DFT results

- C6H8O2 [C2/c, no. 15], under 4 GPa pressure: r²SCAN+rVV10 volume per atom 7.3 Å^3/atom; vs experiment: C6H8O2 (C2/c) at ambient pressure: volume 9.31 Å³/atom (150 K, diffraction)
- AsO16P2SbSc4 [Immm, no. 71]: SevenNet-l3i5 (machine-learned potential) volume per atom 10.6 Å^3/atom
- Br6HfLi2 [P-31m, no. 162]: MACE-MPA-0+D3(BJ) (machine-learned potential) volume per atom 26.3 Å^3/atom
- Cs6F2O8STe [F-43m, no. 216], biaxially strained by -3% in the (111) plane: DFT (r2SCAN) volume per atom 24.0 Å^3/atom
- AlCl6Rb2Tl [P4/mmm, no. 123]: DFT (r2SCAN) volume per atom 31.8 Å^3/atom
- BaCu2O3 [Cmmm, no. 65]: DFT-PBEsol volume per atom 14.8 Å^3/atom
- Mg6Rh2Pt [P-3m1], +2% biaxial strain in the (0001) plane: PET-OMAD-S (machine-learned potential) volume per atom 17.1 Å^3/atom
- Al4Pt3Ru [P4/mmm, no. 123]: DFT (r2SCAN) volume per atom 14.0 Å^3/atom
- BiSbSc2Se6 [Cm, no. 8]: PET-OMat-S+D3(BJ) (machine-learned potential) volume per atom 25.2 Å^3/atom
- CaSe4V2 [C2/m, no. 12]: PET-OMat-S (machine-learned potential) volume per atom 23.1 Å^3/atom
- Al4Ru5W [P4/mmm, no. 123]: DFT-PBEsol volume per atom 13.5 Å^3/atom
- C4H7I2NTe2 [Cc]: DFT (r2SCAN) volume per atom 17.6 Å^3/atom